DFT results

Crystal & Symmetry & System & Theory & Result & measured \\
\hline
HfNb3C4 & C2/m & - & DFT-r2SCAN & volume 11.5 Å³/atom & - \\
Sc$_5$As$_4$S & Immm & - & DFT-r2SCAN & contrast of the reflectance between polarisations at 555 nm 1 points & - \\
BaZnF$_4$ (barium zinc fluoride) & Cmc2$_1$ & - & r²SCAN+rVV10 & volume 14.5 Å³/atom & volume 14.93 Å³/atom (290 K, diffraction) \\
Sr$_4$GeP$_4$ & P$\bar{4}$3n & - & r²SCAN+rVV10 & net magnetic moment 0.00 μB/atom & - \\
Ba7SrTi8O24 & I4mm & - & r²SCAN with the gap of HSE06, with independent particles & film's extinction coefficient k at 532 nm 0.00; film's refractive index n at 532 nm 2.30 & - \\
TbPtIn & P-62m & (20-21) surface & DFT-r2SCAN & surface energy 1.22 J/m2 & - \\
CuZn$_2$AlSe$_4$ (001) surface & I$\bar{4}$2m & - & r²SCAN+rVV10 & surface energy 0.70 J/m2 & - \\
Y$_2$Zr$_2$N$_3$ & R$\bar{3}$m & - & DFT-r2SCAN & volume 15.4 Å³/atom & - \\